Computed values

With PBEsol, we obtain for orthorhombic CdAs (space group Pbca, orthorhombic) a longest Cd–X distance (X = first-shell neighbor) of 3.058 Å. With r2SCAN, we obtain for tetragonal MnFePt2 (space group P4/mmm, tetragonal) a net magnetization of 0.0 μB/atom. With PBEsol, we obtain for trigonal Si2C (space group P3m1, trigonal) a cell parameter a of 3.059 Å, a c-axis lattice parameter of 18.69 Å, a density of 2.989 g/cc and a ⟨dNN⟩ of 1.985 Å. Calculations on CO2 (space group P6222) (at 12 GPa) with MACE-MPA-0+D3(BJ) (machine-learned potential) yield a V/N of 8 Å³/atom. Experiment gives CO2 (Pa-3) at ambient pressure a volume of 14.82 Å³/atom (150 K, diffraction). With PET-OMat-S (machine-learned potential), we obtain for monoclinic Co3NiSi8 (space group C2/m, monoclinic) (-1% uniaxial strain along [100]) a strain energy Es of 0.778 meV atom⁻¹ and an applied uniaxial stress (σ > 0 for tension) of -1.962 GPa. Calculations on gamma-NaFeO2 (started as P212121) with PBEsol (remark: not the ground state) yield a V/N of 14 Å³/atom. Experimentally, NaFeO2 (Pna21) has a volume of 13.60 Å³/atom (diffraction). Calculations on rhombohedral MnBO3 (space group R-3, rhombohedral) with LDA (remark: doubtful: it includes the strain energy of another functional's geometry) yield a formation energy from the elements of -2.3 eV atom⁻¹. Calculations on tetragonal Ba2HfPbO6 (space group P4/mmm, tetragonal) with PBE yield a GH of 78.41 GPa, a Young's modulus (Voigt–Reuss–Hill average) of 195.2 GPa, a C11 of 251.9 GPa, a C12 of 68.09 GPa and a C13 of 67.08 GPa. Calculations on tetragonal Pb2TiZrO6 (space group P4/mmm, tetragonal) with r2SCAN (remark: doubtful) yield an average electron effective mass of 0.82 m0. With PBEsol, we obtain for hexagonal InScO3 (space group P6_3/mmc, hexagonal) a static relative permittivity of 16. With MACE-MPA-0 (machine-learned potential), we obtain for orthorhombic ordered Ta0.25Nb0.75S2 (space group Cmmm, orthorhombic) (remark: without LO-TO splitting) a top zone-centre optical mode of 372 cm⁻¹. With SCAN, we obtain for monoclinic NaHSeO4 (space group P2_1/c, monoclinic) a calculated E_gap of 4.2 eV. With GW (G₀W₀@LDA), we obtain for 1T-HfS2 a calculated E_gap of 1.9 eV. Experimentally, it has a band gap of 1.99 eV (1T, CdI2-type, 300 K, optical absorption). With MACE-MPA-0 (machine-learned potential), we obtain for BaCdOS (space group Cmcm) a formation energy from the elements of -1.6 eV atom⁻¹. With PBE0, we obtain for trigonal Hg3S2Se (space group P3m1, trigonal) (at 3 GPa) a calculated E_gap of 0.5 eV. Calculations on cubic Pd3Ru (space group Pm-3m, cubic) with SevenNet-l3i5 (machine-learned potential) yield a GH of 57.96 GPa, a Young's modulus (Voigt–Reuss–Hill average) of 158.2 GPa, a C11 of 247.2 GPa, a C12 of 169.2 GPa, a C44 of 75.61 GPa and a νH of 0.365. Calculations on trigonal Ni2PCl (space group P3m1, trigonal) with MACE-MPA-0 (machine-learned potential) (remark: doubtful: it relaxed to a cell whose proportions differ from the given one's by over 8%) yield a V/N of 17 Å³/atom. With PBE, we obtain for Fe5Co2Ni3 (space group P2/m) (-2% uniaxial strain along [010]) a DOS within ~0.2 eV of EF of 0.965 states/eV per atom, a spin polarisation near the Fermi level of -33.41 % and a largest single-site spin moment (m_max) of 2.491 Bohr magnetons. Calculations on hexagonal RhCo (space group P-6m2, hexagonal) with rSCAN (remark: doubtful: it includes the strain energy of another functional's geometry) yield a formation energy from the elements of 0.0 eV atom⁻¹. Calculations on rhombohedral YSc5In2N8 (space group R3m, rhombohedral) (+4.5% uniaxial strain along [11-20]) with r2SCAN (remark: doubtful) yield an average electron effective mass of 0.59 m0. Calculations on TiO2-II (space group Pbcn, orthorhombic) (+0.8% uniaxial strain along [001]) with PBEsol yield a softest optical mode frequency at q = 0 (negative if unstable) of 144.8 cm⁻¹, an average ε∞ of 7.546 and an isotropically averaged refractive index n(λ → ∞) of 2.747. In the lab, unstrained TiO2 (phase not stated) shows a refractive index of 2.58. In the lab, unstrained TiO2 (rutile, P42/mnm) shows an electronic permittivity of 7.37 (weighted mean over directions). With LDA, we obtain for cubic Sc3BPb (space group Pm-3m, cubic) a νH of 0.175, a longitudinal wave speed cL in a polycrystal of 5.538 km/s, a polycrystalline transverse sound velocity of 3.477 km/s and a Debye temperature (elastic) of 426.5 K. With PBE, we obtain for a freestanding sheet of LaLuGeI2 (+2.4% biaxial strain in its plane) (remark: doubtful) an ionization potential of 4.6 eV. Calculations on a freestanding sheet of CoPtBr4 with PBEsol yield a ⟨dNN⟩ of 2.499 Å, a height difference Δz between the highest and lowest atoms of 2.812 Å, a cell parameter a of 3.751 Å, a b of 6.411 Å and a mean Pt-site bond distance (CN = 6) of 2.583 Å. With PBE+U, we obtain for rhombohedral Sr3FeCoO6 (space group R-3c, rhombohedral) a cell parameter a of 9.637 Å and a c-axis lattice parameter of 10.72 Å. Calculations on trigonal Sc2VN3 (space group P-3m1, trigonal) (+3.6% uniaxial strain along [11-20]) with LDA yield a V/N of 10 Å³/atom. With PBEsol+U, we obtain for Ba2SrZr3O9 (space group P4/mmm) (remark: doubtful) an orientationally averaged effective hole mass (harmonic average) of 1.664 m0. With HSE06, we obtain for monoclinic ZrCl4 (space group P2/c, monoclinic) (at 3 GPa) a calculated E_gap of 4.4 eV. Calculations on CdZnSe2 (space group P3m1) (+1% biaxial strain in the (0001) plane) with PET-MAD-S 1.6 (machine-learned potential) yield a V/N of 26 Å³/atom. With PBEsol, we obtain for trigonal Cr2WMoN4 (space group P3m1, trigonal) (remark: doubtful) a cell parameter a of 2.771 Å, a c-axis lattice parameter of 21.53 Å, a density of 10.20 g/cc and a ⟨dNN⟩ of 2.063 Å. Calculations on PtVCSn (space group P3m1) (at 12 GPa) with PBE yield a cell parameter a of 3.194 Å, a c-axis lattice parameter of 14.21 Å, a density of 9.964 g/cc and a ⟨dNN⟩ of 2.144 Å. With PBE, we obtain for rhombohedral LaGaBi2O6 (space group R3, rhombohedral) a V/N of 15 Å³/atom.